Calculations on Ru2Ni (P63/mmc) with GGA-PBEsol yield a softest optical mode frequency at q = 0 (negative if unstable) of 72.28 cm⁻¹.
With PET-OMAD-S (machine-learned potential), we obtain for B2 ruthenium monoaluminide (+2% uniaxial strain along [111], other dimensions held) a softest optical mode frequency at q = 0 (negative if unstable) of 287.2 cm⁻¹.
Calculations on CsCd₄P₃ (R3̄m) with r²SCAN yield a softest optical mode frequency at q = 0 (negative if unstable) of 36.99 cm⁻¹.
Calculations on purple gold (AuAl₂) with r²SCAN yield a softest optical mode frequency at q = 0 (negative if unstable) of 231.2 cm⁻¹.
With PET-OMAD-S+D3(BJ) (machine-learned potential), we obtain for beta-Si3N4 (P63/m) (+2.25% uniaxial strain along [0001], other dimensions held) a softest optical mode frequency at q = 0 (negative if unstable) of 170.8 cm⁻¹.
Calculations on CdZn₄S₅ (R3m) with Stillinger-Weber (force field) yield a softest optical mode frequency at q = 0 (negative if unstable) of 46.80 cm⁻¹.
With r²SCAN, we obtain for InGaAs₂ (P3m1) (on the lattice of InGaSb2) a softest optical mode frequency at q = 0 (negative if unstable) of 57.46 cm⁻¹.
With GGA-PBEsol, we obtain for KTaO3 (Pm-3m) (+0.8% biaxial strain in the (001) plane) a softest optical mode frequency at q = 0 (negative if unstable) of -80.87 cm⁻¹, a direction-averaged optical dielectric constant of 5.583, a static refractive index n(0) averaged over directions of 2.363 and an optical birefringence (extraordinary minus ordinary) of -0.006. As measured, unstrained KTaO3 (Pm-3m) has an electronic permittivity of 4.3 (single crystal, infrared reflectivity). As measured, unstrained KTaO3 (cubic, Pm-3m) has a refractive index of 2.24 (single crystal, at 623 nm).
Calculations on KAl₄O₆I (P6/mmm) with LDA yield a softest optical mode frequency at q = 0 (negative if unstable) of -91.18 cm⁻¹.
With SevenNet-0+D3(BJ) (machine-learned potential), we obtain for WSeTe (P3̄m1) (+1% biaxial strain in the (0001) plane) a softest optical mode frequency at q = 0 (negative if unstable) of 16.70 cm⁻¹.
With GGA-PBEsol, we obtain for Ga₂S₂Te (I4₁md) (at 4 GPa) a softest optical mode frequency at q = 0 (negative if unstable) of 42.98 cm⁻¹.
With GGA-PBEsol, we obtain for ScBiAl2O6 (P4/mmm) a softest optical mode frequency at q = 0 (negative if unstable) of -281.0 cm⁻¹.
Calculations on MgSiN₂ (magnesium silicon nitride) (R3m) with PET-OMAD-S (machine-learned potential) yield a softest optical mode frequency at q = 0 (negative if unstable) of 183.4 cm⁻¹.
Calculations on Ti₃WSi₈ (Amm2) with PET-OMat-S (machine-learned potential) yield a softest optical mode frequency at q = 0 (negative if unstable) of 110.0 cm⁻¹.
Calculations on GaSb (gallium(III) antimonide) (P4/mmm) with GGA-PBE yield a softest optical mode frequency at q = 0 (negative if unstable) of 26.90 cm⁻¹.
With r²SCAN, we obtain for GeSi₃O₈ (Immm) (+6.75% shear strain between [010] and [100]) a softest optical mode frequency at q = 0 (negative if unstable) of 209.4 cm⁻¹.
With MACE-MPA-0 (machine-learned potential), we obtain for CaZn₆O₇ (Imm2) a softest optical mode frequency at q = 0 (negative if unstable) of 53.41 cm⁻¹.
With GGA-PBE, we obtain for LuIn₂GaO₆ (R3) a softest optical mode frequency at q = 0 (negative if unstable) of 114.2 cm⁻¹.
With PBE+D3(BJ), we obtain for B4N3P (P-6m2) a softest optical mode frequency at q = 0 (negative if unstable) of -496.0 cm⁻¹.
Calculations on SiGe (P3m1) (at 2 GPa) with GFN1-xTB (tight binding) yield a softest optical mode frequency at q = 0 (negative if unstable) of 46.01 cm⁻¹.
With PBE+D3(BJ), we obtain for WMo₃S₈ (Cm) (+1% uniaxial strain along [001]) a softest optical mode frequency at q = 0 (negative if unstable) of 34.90 cm⁻¹, a direction-averaged optical dielectric constant of 12.83 and a static refractive index n(0) averaged over directions of 3.582.
Calculations on TiIrO₄ (Cmmm) (+2% uniaxial strain along [001]) with GGA-PBEsol yield a softest optical mode frequency at q = 0 (negative if unstable) of -116.0 cm⁻¹.
Calculations on Cu₂AuAl (Fm3̄m) (at 7.5 GPa) with GGA-PBEsol yield a softest optical mode frequency at q = 0 (negative if unstable) of 173.9 cm⁻¹.
Calculations on rock salt indium monoarsenide (Fm3̄m) (-0.8% biaxial strain in the (111) plane) with r²SCAN yield a softest optical mode frequency at q = 0 (negative if unstable) of 117.5 cm⁻¹.
With GGA-PBEsol, we obtain for luzonite-type In3GaAs4 (P-43m) (remark: doubtful) a softest optical mode frequency at q = 0 (negative if unstable) of 48.60 cm⁻¹.
Calculations on WMo₃Co₄ (P6̄m2) with MACE-MPA-0 (machine-learned potential) yield a softest optical mode frequency at q = 0 (negative if unstable) of 40.50 cm⁻¹.
With PET-OMat-S (machine-learned potential), we obtain for CuAsTe₂ (P4̄m2) a softest optical mode frequency at q = 0 (negative if unstable) of 49.87 cm⁻¹.
With LDA, we obtain for an atomically thin sheet of MgCdCl₄ (+4% uniaxial strain in its plane, at right angles to a shortest lattice vector) (remark: doubtful) a softest optical mode frequency at q = 0 (negative if unstable) of 77.52 cm⁻¹.
Calculations on ZnGeN₂ (zinc germanium dinitride) (R3m) (+1.6% biaxial strain in the (0001) plane, other dimensions held) with GGA-PBE yield a softest optical mode frequency at q = 0 (negative if unstable) of 120.6 cm⁻¹.
Calculations on HfSSe (P2/m) (+3% biaxial strain in the (100) plane) with PBE+D3(BJ) yield a softest optical mode frequency at q = 0 (negative if unstable) of 52.86 cm⁻¹.
With GGA-PBEsol, we obtain for PtS (P42/mmc) (+1.5% biaxial strain in the (100) plane) a softest optical mode frequency at q = 0 (negative if unstable) of 104.7 cm⁻¹.
Calculations on alpha-quartz silicon(IV) oxide (P3₁21) with PET-OMAD-S (machine-learned potential) yield a softest optical mode frequency at q = 0 (negative if unstable) of 120.0 cm⁻¹.